r²SCAN predicts that lanthanum silver antimonide (LaAgSb₂) [#129] (remark: doubtful: it includes the strain energy of another functional's geometry) has an E_f of -0.84 eV/atom. LDA gives a sheet of 3R-WS2 [R3m] (1 layer) a theoretical minimum vertical band gap of 1.823 eV. As measured, bulk WS2 (3R, R3m) has a smallest direct gap of 2.06 eV (77 K, A exciton transition energy, exciton binding not added). r²SCAN predicts that oxygen-site phosphorus (P(O)) in HAlO₂ [#205] (1/16 substitution) (remark: doubtful) has a substitution energy of 8.92 eV. r²SCAN gives Ag₄OF [#10] a cell volume per atom of 14.5 A^3/atom. LAK gives barium titanium telluride (BaTiTe₃) [#194] a DOS within ~0.4 eV of EF of 0.365 states/eV per atom. PBE predicts that bismuth-site tin (Sn(Bi)) in lithium hexafluorobismuthate [#148] (1/4 substitution) has a unit cell dimension a of 5.412 Å, a c lattice constant of 14.16 Å, an average distance from the dopant site to its 6 nearest neighbors of 2.003 Å and a volumetric strain based on volume per atom of 0.897 %. PBEsol gives ordered HfSn₀.₂₅Ge₀.₂₅Si₀.₅O₄ [#115] a theoretical Eg of 3.70 eV. LDA gives the (001) surface plane of palladium selenide (Pd₄Se) [#114] (film thickness 11.3 Å) a DOS within ~0.2 eV of EF of 0.663 states/eV per atom. r²SCAN gives germanium-site lead (Pb(Ge)) in PdCo₃GeSi₃ [#146] (1/4 substitution) a substitution energy of 2.32 eV. PET-OMAD-S (machine-learned potential) gives ordered Hf₀.₅Ti₀.₅N [#129] a wavenumber of the lowest-lying optical phonon at the Brillouin zone centre (negative if imaginary) of 110.5 cm^-1. PBEsol+D3(BJ) gives a neutral zinc vacancy defect (Vac(Zn)) (site 1 of 2) in magnesium cadmium zinc oxide (Mg₃CdZn₂O₆) [#8] (36-atom cell, μi = μi(pure element)) (remark: doubtful: it includes the strain energy of another functional's geometry) a formation energy E_f of 6.31 eV. PBE predicts that α-tin(111) surface (H-capped slab of thickness 11.5 Å) has an electron work function of 4.64 eV. HSEsol predicts that rock-salt tin(II) telluride [#225] has a theoretical occupied-unoccupied gap of 0.148 eV. PBEsol gives the (101̄0) surface plane of potassium mercury arsenide (K₂HgAs) [#194] (film thickness 4.5 Å) an E_surf of 0.15 J/m2. PBEsol predicts that monoclinic GaInO₃(100) surface [#12] (film thickness 19.1 Å) has an average nearest-neighbor distance of 1.907 Å, a film thickness measured between the outermost atomic centers of 17.03 Å and a minimum interatomic distance of 1.822 Å. PBE+D3(BJ) gives manganese disulfide [#2] a wavenumber of the lowest-lying optical phonon at the Brillouin zone centre (negative if imaginary) of 174.1 cm^-1. PET-OMAD-S (machine-learned potential) predicts that titania [#62] has a cell volume per atom of 16.5 A^3/atom. In experiments on TiO2 (P42/mnm), the volume is 10.38 Å³/atom (diffraction). MACE-MPA-0+D3(BJ) (machine-learned potential) gives Cd6SeTe5 [Cm] a cell volume per atom of 34.0 A^3/atom. optB88-vdW predicts that a thin (001)-oriented layer of tantalum vanadium carbide (Ta₂VC₃) (parent-cubic {110} orientation, thickness of about 14 Å, with replacement of the outermost tantalum by hafnium) has an electron work function of 3.74 eV. PBE predicts that In substituting for Cd (site 2 of 5) in Cd5ZnS5Se [P3m1] (1 in 20) (remark: doubtful: the moment doesn't fit the electron count, so bands are partly filled on this k-mesh) has a M_tot per cell of 0.770 μB and a largest single-site spin moment (m_max) of 0.080 μB. RPBE predicts that the (112̄0) surface plane of potassium zinc arsenide (K₄ZnAs₂) [#166] (film thickness 14.2 Å) has an ionisation energy of 2.78 eV. LDA predicts that a two-dimensional (2D) nanosheet of Sb₂STe₂ [#160] (1-layer-thick film) (remark: doubtful) has a conduction band minimum below the vacuum level of 4.24 eV. PBE gives the Cu-Al compound Cu₂Al₃ [#164] a unit cell dimension a of 4.149 Å and a c lattice constant of 5.053 Å. When Cu2Al3 (P-3m1) is measured, a = 4.106, c = 5.094 Å (τ3). SevenNet-0 (machine-learned potential) gives TiSc₂SiO₇(010) surface [#8] (film thickness 4.3 Å) an E_surf of 1.33 J/m2.